r²SCAN run on MgO in Fm-3m finished: calculated bandgap energy = 5.73 eV; vs observed: band gap = 7.7 eV (approximate)
PET-OMat-S (machine-learned potential) run on monoclinic Ge2Bi2Te5 in Cm, No. 8 finished: ΔE_f = -0.11 eV atom⁻¹; vs observed: Ge2Bi2Te5 (P-3m1): formation enthalpy = -0.2418 eV/atom (powder, 298 K, EMF of concentration cells)